Simulation summary

| Crystal | Space group | System | measured | Functional | Remark | Result |
|---|---|---|---|---|---|---|
| Cs4SnS4 | P-43m, cubic | - | - | revPBE | - | E_form -0.96 eV per atom |
| KBiGe2O6 | I-42m, tetragonal | lattice parameters set to KBiHf2O6 values | - | r2SCAN | - | mean NN distance 2.180 Å; average of the 6 shortest interatomic distances from the Ge site 2.062 Å |
| CoNi4Si10 | C2/m, monoclinic | +1.5% strain applied along the [010] axis | - | MACE-MPA-0 (machine-learned potential) | - | ΔE vs. the undeformed cell 1.485 meV/atom; uniaxial stress (tension positive) 2.375 GPa |
| SnSi2CGe2 | I-4m2, tetragonal | - | - | r2SCAN | - | E_form 0.43 eV per atom |
| BiSbSe2Te | R3m, rhombohedral | - | BiSbSe2Te (tetradymite solid solution, R-3m): band gap 0.3 eV (77 K, scanning tunneling spectroscopy) | HSE06@PBE | - | calculated direct gap E_g,dir 0.704 eV |
| ordered InSe0.75S0.25 | P3m1, trigonal | (0001) biaxial strain, ε = -1% | - | PBE+D3(BJ) | - | perpendicular strain ε_⊥ along the (0001) normal 0.771 % |
| Cu3CSe | Pmmm, orthorhombic | - | - | SevenNet-l3i5 (machine-learned potential) | - | lowest zone-center optical phonon frequency (negative if imaginary) -82.22 cm^-1 |
| ReSSe | - | two-dimensional (2D) nanosheet | - | WC | - | N(E) within ~0.2 eV of E_F 0.699 states/eV per atom |
| ordered Sc0.8Al0.1Ga0.1N | R-3m, rhombohedral | - | - | LDA | - | calculated band gap E_g 0.15 eV |
| LaHg2 | P6/mmm, hexagonal | - | - | PBE | - | lowest zone-center optical phonon frequency (negative if imaginary) 41.06 cm^-1 |
| monoclinic Cr3Se4 | - | uniaxially strained by +1.6% along [010], zero transverse strain | - | PBE | - | net magnetization 1.43 μB per atom |
| LiAgF4 | P21/c, monoclinic | - | - | HSE06@PBE | - | calculated band gap E_g 3.75 eV |
| CsAg4Se3 | P4/mmm, tetragonal | - | - | LDA | - | calculated band gap E_g 0.00 eV |
| octalithium stannate (Li8SnO6) | P63cm, hexagonal | - | - | r2SCAN | - | bulk elastic modulus 76 GPa |
| ordered Hf0.5Zr0.5O2 | P-4m2, tetragonal | (001) biaxial strain, ε = +0.5% | - | PBE | without LO-TO splitting | highest optical phonon frequency at Γ 636 cm^-1 |
| W3Mo5N8 | Pmm2 | Pmm2 order with 56% unlike pairs | - | LDA | - | aggregate shear-wave velocity V_S 4.420 km s⁻¹; Debye temperature (elastic) 685.5 K |